{"formula": "sodium platinum bromide Na2PtBr6", "sg": "R-3", "xc": "r²SCAN+D3(BJ)", "electron effective mass m* [m_e]": 1.64}
{"formula": "Ti-Ag compound TiAg2", "sg": "P6/mmm", "xc": "r²SCAN", "elastic stiffness coefficient c13 [GPa]": 54.71, "elastic stiffness coefficient c33 [GPa]": 260.1, "elastic stiffness coefficient c44 [GPa]": 19.75, "Hill-averaged Poisson ratio": 0.354, "longitudinal sound velocity vl (polycrystalline) [km/s]": 4.502, "transverse sound velocity vt of the polycrystalline aggregate [km/s]": 2.142}
{"formula": "RbNaTa2O6", "sg": "Fm-3m", "xc": "MGGAC", "remark": "doubtful", "harmonic average of the effective mass of holes over crystal directions [m_e]": 1.519}
{"formula": "hafnium vanadium niobium nitride Hf2V3NbN6", "sg": "P-6m2", "xc": "r²SCAN", "ΔEf [eV per atom]": -1.3}
{"formula": "Hf-Pd-Au compound HfPd2Au", "sg": "I4/mmm", "xc": "rVV10", "atomic volume [Å³/atom]": 17}
{"formula": "Cr2Fe", "sg": "Cmcm", "xc": "MACE-MPA-0 (machine-learned potential)", "remark": "without LO-TO splitting", "highest-frequency Γ mode without LO–TO splitting [cm^-1]": 243}
{"formula": "scandium sulfide Sc3S4", "sg": "I4/mmm", "case": "+0.8% biaxial strain in the (100) plane", "xc": "r²SCAN", "c-axis lattice parameter [Å]": 10.35, "theoretical density [g/cc]": 3.125, "mean nearest-neighbor separation [Å]": 2.576, "shortest S–X distance (X in the first shell) [Å]": 2.565, "longest S–neighbour distance in the first coordination sphere [Å]": 2.613, "out-of-plane strain ε⊥ for the (100) orientation [%]": -0.241}
{"formula": "molybdenum nitride MoN2", "sg": "Fd-3m", "xc": "HSE", "atomic volume [Å³/atom]": 25}
{"formula": "RbCuS", "sg": "Cmcm", "xc": "r²SCAN", "theoretical bandgap energy [eV]": 1.9}
{"formula": "potassium platinum sulfide K2PtS2", "sg": "Immm", "measured": "volume = 23.82 Å³/atom (diffraction)", "xc": "PET-OMat-S (machine-learned potential)", "atomic volume [Å³/atom]": 25}
{"formula": "calcium iron arsenide CaFe2As2", "sg": "P-3m1", "xc": "HSE", "remark": "not the ground state", "magnetization M [μ_B/atom]": 1.5}
{"formula": "lanthanum oxide La2O3", "sg": "R-3c", "measured": "La2O3 (C-form, Ia-3): optical gap = 5.6 eV (film, onset of strong absorption, UV absorption edge)", "xc": "r²SCAN", "theoretical smallest valence-to-conduction band gap at the same k-point [eV]": 4.488}
{"formula": "At2Cl", "sg": "C2", "case": "on the lattice of At2Br", "xc": "HISS", "theoretical bandgap energy [eV]": 1.5}
{"formula": "BiSbAs2", "sg": "R3m", "case": "+1% uniaxial strain along [1-100], other dimensions held", "xc": "r²SCAN+D3(BJ)", "mean nearest-neighbor separation [Å]": 2.746, "shortest As–X distance (X in the first shell) [Å]": 2.716, "longest As–neighbour distance in the first coordination sphere [Å]": 2.783}
{"formula": "scandium indium aluminum nitride Sc3In2Al2N7", "sg": "R-3m", "xc": "LDA", "theoretical smallest valence-to-conduction band gap at the same k-point [eV]": 1.065}
{"formula": "gold sulfide Au2S", "sg": "Pn-3m", "case": "-0.8% uniaxial strain along [111]", "measured": "unstrained Au2S (Pn-3m): volume = 21.09 Å³/atom (diffraction)", "xc": "HSE", "atomic volume [Å³/atom]": 25}
{"formula": "Eu4Sb2O", "sg": "I4/mmm", "xc": "GGA-PBEsol", "near-EF spin polarization [%]": 98.47, "highest spin moment of any atom [μB]": 6.728}
{"formula": "hafnium silver germanide HfAgGe", "sg": "P-6m2", "xc": "SevenNet-0 (machine-learned potential)", "remark": "doubtful: it relaxed to a cell whose proportions differ from the given one's by over 8%", "ΔEf [eV per atom]": -0.3}
{"formula": "CSe2", "sg": "R-3c", "xc": "HSE06+D3(BJ)", "theoretical smallest valence-to-conduction band gap at the same k-point [eV]": 2.942}
{"formula": "niobium vanadium oxide Nb3VO10", "sg": "Pm", "xc": "HSE06+D3(BJ)", "remark": "doubtful: the cell and its end members may not have kept one structure", "mixing energy relative to V2O5 and Nb2O5 in the Pmmn structure [meV per atom]": 16.66}
{"formula": "alpha-PbO2-type GeO2", "sg": "Pbcn", "case": "+5.4% shear strain between [001] and [010]", "measured": "unstrained GeO2 (rutile, P42/mnm): band gap = 4.68 eV (10 K, optical absorption)", "xc": "HSE", "theoretical bandgap energy [eV]": 4.1}
{"formula": "Na2RbH2F", "sg": "I4/mmm", "xc": "GGA-PBEsol", "electron effective mass m* [m_e]": 1.02}
{"formula": "Ta-Ru-Ni-Co compound Ta2Ru2NiCo3", "sg": "C2/m", "xc": "GGA-PBEsol", "atomic volume [Å³/atom]": 13}
{"formula": "Ta-W-Ti compound Ta2WTi", "sg": "Fm-3m", "xc": "HSE", "ΔEf [eV per atom]": 0.0}
{"formula": "ordered AgAl0.5Ga0.5STe", "sg": "P1", "xc": "HSE", "theoretical bandgap energy [eV]": 2.0}
{"formula": "Ca-Cd compound Ca4Cd", "sg": "I4/m", "xc": "LDA", "electronic DOS in a window of about ±0.2 eV centered on the Fermi energy [states/eV per atom]": 1.081, "Voigt–Reuss–Hill shear modulus [GPa]": 10.48, "E_Hill [GPa]": 27.23, "elastic stiffness coefficient c11 [GPa]": 32.89, "elastic stiffness coefficient c12 [GPa]": 18.01, "elastic stiffness coefficient c13 [GPa]": 15.70}
{"formula": "hexagonal Pd2Ge", "case": "-1% biaxial strain in the (0001) plane", "xc": "LAK", "atomic volume [Å³/atom]": 16}
{"formula": "zircon-type VLaO4", "measured": "VLaO4 (P21/c): volume = 13.90 Å³/atom (293 K, diffraction)", "xc": "r²SCAN", "atomic volume [Å³/atom]": 15}
{"formula": "Zr8SnGe3", "sg": "I4mm", "xc": "HSE", "electronic DOS in a window of about ±0.4 eV centered on the Fermi energy [states/eV per atom]": 0.594, "mixing energy relative to Zr2Ge and Zr2Sn in the P4/nmm structure [meV per atom]": 17.68}
{"formula": "B1 SrSe", "case": "-3.6% biaxial strain in the (001) plane", "xc": "mBEEF", "strain energy per atom [meV per atom]": 32.76, "direction-averaged in-plane stress σip (positive for tension) [GPa]": -4.895}
{"formula": "BaAg2O2", "sg": "I41/amd", "xc": "r²SCAN", "atomic volume [Å³/atom]": 19}
{"formula": "tantalum ruthenium nitride TaRuN2", "sg": "P321", "xc": "HSEsol+SOC", "electronic DOS in a window of about ±0.4 eV centered on the Fermi energy [states/eV per atom]": 0.299}